How well do first-principles methods describe SbAs3Se4F6 (P21/m)?

Volume
- lab: 22.60 Å³/atom (diffraction)
- calculated, r2SCAN+D4: 21.95 Å³/atom